| Crystal | Space group | Case | observed | Theory | Remark | Result |
|---|---|---|---|---|---|---|
| tetragonal ordered Mg0.5Zn0.5O | P4/mmm, #123 | - | - | DFT (LDA) | - | formation energy -2.38 eV per atom |
| BiSbSeTe2 | - | 2D slab, two layers, turned 180°, Te over Sb | - | PBE+D3(BJ) | doubtful | electron affinity 4.39 eV |
| molybdenum ditelluride | - | 2D slab | - | HSE06@PBE | - | ionization potential 4.97 eV |
| cubic silver(I) oxide | Fm-3m, #225 | - | Ag2O (Pn-3m): band gap 1.2 eV | PBE+D3 | - | computed band gap 0.00 eV |
| HfCo2 | Fd-3m | - | formation enthalpy -118.2 kJ/mol (298 K, direct synthesis calorimetry) | DFT (LDA) | - | formation energy -0.44 eV per atom |
| tetragonal BaFCl | P4/nmm, #129 | - | - | PBE+SOC | - | mean electron effective mass 0.62 electron masses |
| monoclinic ordered TiSe0.5S0.5 | P2_1/c, #14 | 2 + 2 superlattice | - | DFT (LDA) | doubtful | computed band gap 0.00 eV |
| tetragonal intermetallic AlAg | P4/mmm, #123 | 3 + 3 superlattice | AlAg (R-3m): volume 17.18 Å³/atom (diffraction) | DFT-PBE | - | volume 17.1 Å³ per atom |
| trigonal ordered Zr2CSe0.5S0.5 | P-3m1, #164 | 2 + 2 superlattice | - | DFT (r2SCAN) | - | volume 16.0 Å³ per atom |
| MgCdZn2S4 | P3m1 | 1 + 1 superlattice | - | MACE-MPA-0 (machine-learned potential) | - | shear modulus (Hill average) 23.08 GPa; Young's modulus (Hill average) 61.37 GPa; elastic constant C11 91.06 GPa; elastic constant C12 46.62 GPa; elastic constant C13 38.78 GPa; elastic constant C33 110.2 GPa |
| Bi2Te2S | - | sheet, two layers, parallel, Te over Te | - | rVV10 | - | ionization potential 5.37 eV |
| orthorhombic ordered NaTa0.5Nb0.5O3 | Pmm2, #25 | 2 + 2 superlattice | - | DFT (r2SCAN) | - | density 5.580 g/cm³; mean distance to the nearest neighbour 2.032 Å; lattice constant a 3.928 Å; lattice constant b 5.590 Å; lattice constant c 11.27 Å; mean distance from Nb to its 6 nearest neighbours 1.983 Å |
| orthorhombic TiGeSi | F222, #22 | - | - | LAK | - | density of states within about 0.4 eV of the Fermi level 0.327 states/eV per atom |
| MoVS2Se2 | P3m1 | - | - | rev-vdW-DF2 | - | lattice constant a 3.237 Å; lattice constant c 12.42 Å; density 5.434 g/cm³; mean distance to the nearest neighbour 2.425 Å; mean distance from S to its 3 nearest neighbours 2.379 Å |
| gallium selenide | - | 2D slab, two layers, parallel, Se over Ga | - | rev-vdW-DF2 | - | electron affinity 4.32 eV |
| tetragonal lithium thiophosphate | I-42m, #121 | - | - | HSE06@PBE | - | computed band gap 3.97 eV |